According to GGA-PBEsol, LiRuSb2O6 [R3] has an average volume per atom of 12.1 Å^3/atom.
At the HSE03 level, CaHfIrAl [F-43m] shows an average volume per atom of 17.8 Å^3/atom.
According to GGA-PBEsol, PbSnO3 [Pnma] has an average volume per atom of 13.5 Å^3/atom. Experimentally, PbSnO3 (Fd-3m) has a volume of 15.39 Å³/atom (diffraction).
According to r²SCAN, WMo2 [P-1] has an average volume per atom of 15.7 Å^3/atom.
At the HSE level, R-Nb2O5 ([001] axis strained uniaxially by -1%) shows an average volume per atom of 13.8 Å^3/atom. When unstrained Nb2O5 (C2/m) is measured, the volume is 14.64 Å³/atom (diffraction).
According to MACE-MPA-0 (machine-learned potential), YPtAs [P-6m2] has an average volume per atom of 20.6 Å^3/atom.
According to SevenNet-0 (machine-learned potential), ilmenite-type ZnSiO3 [R-3] has an average volume per atom of 9.4 Å^3/atom. When ZnSiO3 (C2/c) is measured, the volume is 11.05 Å³/atom (diffraction).
At the GGA-PBEsol level, YRhZn [Cmcm] shows an average volume per atom of 18.3 Å^3/atom.
At the PET-OMat-S+D3(BJ) (machine-learned potential) level, AuSeCl [P-1] shows an average volume per atom of 26.2 Å^3/atom.
According to MS0, ordered Ga0.5Al0.5Sb [R3m] has an average volume per atom of 29.2 Å^3/atom.
According to HISS, SiGe4C [I-4m2] (pressure: 3 GPa) has an average volume per atom of 17.5 Å^3/atom.
At the r²SCAN level, FeSbO4 [Cmmm] shows an average volume per atom of 11.1 Å^3/atom.
According to PET-OMat-S (machine-learned potential), MnFe2Ni3 [P4/mmm] has an average volume per atom of 11.7 Å^3/atom.
According to GGA-PBEsol, Hf2Pb [I4/mmm] has an average volume per atom of 21.8 Å^3/atom.
According to vdW-DF3-opt1, K3Au2I [P4/mmm] has an average volume per atom of 31.4 Å^3/atom.
According to HSEsol, Ta2NbRu6Pt3 [C2/m] (pressure: 2 GPa) has an average volume per atom of 14.2 Å^3/atom.